Experiment gives Ag2HgSI2 (Cmc21) a volume of 30.60 Å³/atom (diffraction). We ran DFT (r2SCAN) on Ag2HgSI2 (Cmc21, #36) and found that its atomic volume is 31.8 Å³/atom.

We ran r2SCAN+rVV10 on SrLa3Te4 (Cmmm, #65) and found that its atomic volume is 34.3 Å³/atom.

We ran DFT (r2SCAN) on Er2NiSn6 (Cmmm) and found that its atomic volume is 23.7 Å³/atom.

We ran DFT (r2SCAN) on Li4MgAu (P3m1) and found that its atomic volume is 17.3 Å³/atom.

When Ga2CS (I-42d, #122) is calculated with DFT (r2SCAN), the atomic volume is 15.8 Å³/atom.

We ran hybrid DFT (HSE06) on NdBiO3 (R3c, #161) and found that its atomic volume is 17.6 Å³/atom.

We ran DFT (r2SCAN) on HoMoN2 (Pnma, #62) and found that its atomic volume is 11.8 Å³/atom.

When Ca2La8Cr5Ti5O30 (P-1, #2) is calculated with r2SCAN+U, the atomic volume is 11.9 Å³/atom.

We ran HSE06+D3 on KCrO3F (P1) and found that its atomic volume is 15.9 Å³/atom.

When Sr3Os2O9 (R-3m) is calculated with DFT (r2SCAN), the atomic volume is 12.6 Å³/atom.

Experiment gives PbTeO3 (C2/c) a volume of 17.79 Å³/atom (diffraction). When PbTeO3 (P41, #76) is calculated with DFT (r2SCAN), the atomic volume is 17.3 Å³/atom.

When Sr(SH)I (P63mc, #186) is calculated with HSE06+D3, the atomic volume is 28.2 Å³/atom.

When TcNi2 (Immm, #71) is calculated with DFT (r2SCAN), the atomic volume is 11.6 Å³/atom.

As measured, TeO3 (R-3c) has a volume of 11.35 Å³/atom (diffraction). When β-TeO3 is calculated with r2SCAN+rVV10, the atomic volume is 11.3 Å³/atom.

We ran r2SCAN+rVV10 on zinc blende BeSe and found that its atomic volume is 17.1 Å³/atom.

In the lab, BaDy2PdO5 (P4/mbm) shows a volume of 13.93 Å³/atom (diffraction). We ran hybrid DFT (HSE06) on BaDy2PdO5 (P4/mbm, #127) and found that its atomic volume is 13.7 Å³/atom.

In the lab, Sm3TiSb5 (P63/mcm) shows a volume of 25.49 Å³/atom (295 K, diffraction). When Sm3TiSb5 (P63/mcm, #193) is calculated with DFT-PBEsol, the atomic volume is 25.1 Å³/atom.

We ran r2SCAN+U+rVV10 on Y3VO6 (Ia-3) and found that its atomic volume is 13.6 Å³/atom.

In experiments on LiBeN (P21/c), the volume is 8.58 Å³/atom (diffraction). When LiBeN (P21/c, #14) is calculated with DFT (r2SCAN), the atomic volume is 8.4 Å³/atom.

When BaFe(PO4)F2 (P21/c, #14) is calculated with r2SCAN+U, the atomic volume is 13.1 Å³/atom.

When MgSnAsP (Cc, #9) is calculated with r2SCAN+rVV10, the atomic volume is 26.0 Å³/atom.

We ran DFT (r2SCAN) on BaMg4Tl2 (P42/mnm) and found that its atomic volume is 27.6 Å³/atom.

Measurements on RbSb (P212121) find a volume of 42.17 Å³/atom (diffraction). We ran DFT (r2SCAN) on RbSb (P212121, #19) and found that its atomic volume is 43.4 Å³/atom.

When TiCrRh2B2 (P-62m, #189) is calculated with DFT (r2SCAN), the atomic volume is 11.1 Å³/atom.

When MnAl2O4 spinel (Fd-3m, #227) is calculated with hybrid DFT (HSE06), the atomic volume is 9.8 Å³/atom.

When Y4Ga3Ge (Pmm2) is calculated with DFT (r2SCAN), the atomic volume is 23.5 Å³/atom.

Experimentally, NbTe2 (C2/m) has a volume of 26.20 Å³/atom (diffraction). We ran vdW-DF-cx on 1T-NbTe2 (P-3m1) and found that its atomic volume is 25.7 Å³/atom.

Experiment gives V3B4 (Immm) a volume of 8.62 Å³/atom (295 K, diffraction). We ran DFT (r2SCAN) on V3B4 (Immm, #71) and found that its atomic volume is 8.5 Å³/atom.

We ran DFT (r2SCAN) on Sn4TeS3 (Pm, #6) and found that its atomic volume is 27.9 Å³/atom.

When ε-FeSi (P213, #198) is calculated with DFT-PBEsol, the atomic volume is 10.7 Å³/atom.

When Cd4BeSe5 (I-4) is calculated with r2SCAN+rVV10, the atomic volume is 25.6 Å³/atom.

We ran DFT (r2SCAN) on HfMoAl (Cmcm, #63) and found that its atomic volume is 17.6 Å³/atom.